Simulation summary

| compound | space group | case | method | result | measured |
|---|---|---|---|---|---|
| HfZr7C4P | R3m | - | MACE-MPA-0 (machine-learned potential) | second-order elastic constant C44 39.39 GPa; Hill-averaged Poisson ratio 0.284; polycrystalline longitudinal sound velocity 5.328 km/s; transverse wave speed c_T in a polycrystalline solid 2.926 km/s; elastic-constant Debye temperature T_D 376.5 K | - |
| Ti3NiS6 | R-3 | (0001) plane strained biaxially by +1.6%, remaining dimensions unchanged | r2SCAN | DOS near E_F (about ±0.2 eV) 0.355 states/eV per atom; total energy per atom referenced to zero strain 4.948 meV atom⁻¹; average in-plane normal stress (+ tensile, − compressive) 3.172 GPa | - |
| W2AlC | P6_3/mmc | - | PET-MAD-S 1.6 (machine-learned potential) | average volume per atom 13.2 Å3/atom | - |
| AgInS2 | Ama2 | - | PET-OMAD-S (machine-learned potential) | relative energy vs. Pmn21 ordering -27.34 meV atom⁻¹ | - |
| niggliite (PtSn) | - | biaxially strained by +2.25% in the (11-20) plane | BEEF-vdW | average volume per atom 21.7 Å3/atom | unstrained PtSn (P63/mmc): volume = 19.78 Å³/atom (diffraction) |
| NiB2O4 | C2/c | ↑↑↓↓ | PBEsol+U | net magnetization 0.00 μ_B/atom | - |
| GeSnO2Cl2 | P4mm | - | r2SCAN+rVV10 | formation energy -1.12 eV per atom | - |
| Sr2PbH8 | C2/m | - | PBEsol | hole effective mass (harmonic mean over directions) 1.698 m_e | - |
| PdAuAg2 | P-3m1 | - | MACE-MPA-0 (machine-learned potential) | lowest Γ-point phonon frequency excluding acoustic modes (imaginary reported as negative) 87.02 cm^-1 | - |
| CoPtSi | P6_3/mmc | - | PBEsol | formation energy -0.50 eV per atom | - |
| CsHgScCl6 | P312 | - | PBEsol | second-order elastic constant C33 15.23 GPa; second-order elastic constant C44 5.65 GPa; Hill-averaged Poisson ratio 0.369; polycrystalline longitudinal sound velocity 2.562 km/s; transverse wave speed c_T in a polycrystalline solid 1.166 km/s; elastic-constant Debye temperature T_D 121.9 K | - |
| BI3 | P6_3/m | under 8 GPa pressure | HSE06+D3 | calculated VBM–CBM gap 2.53 eV | - |
| CaIrGaSn | Cmc2_1 | under 2 GPa pressure | r2SCAN | a-axis length 4.268 Å; unit cell dimension b 10.47 Å; lattice constant c 7.204 Å; mass density 8.680 g/cm³; average nearest-neighbour interatomic distance 2.707 Å | - |
| RuGaC | P21/m | - | r2SCAN | mean Ga-site bond distance (CN = 2) 2.338 Å | - |
| La2GeBr2 | R-3m | - | r2SCAN+rVV10 | effective mass of electrons 0.42 m_e | - |
| LiNbO2 | P63/mmc | -1.5% uniaxial strain along [1-100] | PET-OMAD-S (machine-learned potential) | average volume per atom 9.3 Å3/atom | unstrained LiNbO2 (P63/mmc): volume = 9.66 Å³/atom (diffraction) |